Calculated properties

We ran PBE on β-Li3VO4 (uniaxially strained by +1.6% along [010]) and found that its volume is 10.9 A^3/atom. Experiment gives unstrained Li3VO4 (Pmn21) a volume of 10.65 Å³/atom (diffraction).

We ran vdW-DF-C09 on CoPt [Pm-3m] and found that its volume is 13.3 A^3/atom. In the lab, CoPt (P4/mmm) shows a volume of 13.34 Å³/atom (diffraction).